Calculated properties

VTa$_2$N$_3$ [P$\bar{6}$m2, hexagonal]
functional: DFT-r2SCAN
elastic modulus C$_{44}$: 240.4 GPa
Poisson's ratio (Hill): 0.208
longitudinal sound velocity v$_l$ (polycrystalline): 7.425 km s⁻¹
transverse elastic wave velocity in the polycrystal: 4.509 km s⁻¹
Debye temperature derived from elastic moduli: 686.4 K

GaInZnSe$_4$ [I$\bar{4}$, tetragonal]
functional: DFT (LDA)
transverse elastic wave velocity in the polycrystal: 2.073 km s⁻¹
Debye temperature derived from elastic moduli: 238.5 K

rock-salt potassium bromide
functional: DFT-PBE
hole effective mass m$_h$* harmonically averaged over directions: 1.447 m_e
Hill shear modulus: 7.48 GPa
Hill Young's modulus E$_H$: 18.94 GPa
elastic modulus C$_{11}$: 30.41 GPa
elastic modulus C$_{12}$: 5.10 GPa
elastic modulus C$_{44}$: 5.18 GPa
lab value: shear modulus = 7.85 GPa, Young's modulus = 27.4 GPa, C11 = 34.2 GPa (NaCl structure, 298 K, adiabatic), C12 = 5.8 GPa (cubic, single crystal, 298 K), C44 = 5 GPa (NaCl type, single crystal)

delafossite CuGaO2 [R-3m]
functional: DFT-PBEsol
elastic modulus C$_{33}$: 497.2 GPa
elastic modulus C$_{44}$: 30.25 GPa
Poisson's ratio (Hill): 0.335
longitudinal sound velocity v$_l$ (polycrystalline): 6.306 km s⁻¹
transverse elastic wave velocity in the polycrystal: 3.138 km s⁻¹
Debye temperature derived from elastic moduli: 472.2 K